First-principles data

crystal	space group	case	theory	result	experiment
ZrAl3	I4/mmm	on the lattice of TiAl3	LDA	wavenumber of the lowest-lying optical phonon at the Brillouin zone centre (negative if imaginary) 167.9 cm^-1	-
NaAg2	Fd-3m	at 2.5 GPa	PBEsol	unit-cell edge length a 7.746 Å; D_calc 6.824 g/cm^3; average nearest-neighbour interatomic distance 2.896 Å; Ag-site bond length averaged over the 6 nearest neighbours 2.739 Å	NaAg2 (Fd-3m) at ambient pressure: a = 7.923 Å (quoted from Kienast)
Mg3Zn2CdS3Se3	P31m, No. 157	+1.2% uniaxial strain parallel to [0001]	PBE	me* 0.15 m₀	-
cubic BaCl2	Fm-3m, No. 225	-	r2SCAN	atomic volume 33.4 Å^3/atom	volume 32.95 Å³/atom (diffraction)
TaZr2TiSi8	Amm2, No. 38	-	r2SCAN	DOS within ~0.4 eV of EF 0.350 states/eV per atom	-
TiW	Cmmm, No. 65	-	LDA	atomic volume 15.3 Å^3/atom	-
HfZrWMo3	R3m, No. 160	biaxially strained by +3% in the (0001) plane	PET-OMat-S (machine-learned potential)	atomic volume 18.9 Å^3/atom	-
Ce2RuFeSi2	P-4m2, No. 115	-	LDA	highest spin magnetic moment among all atomic sites 0.086 Bohr magnetons	-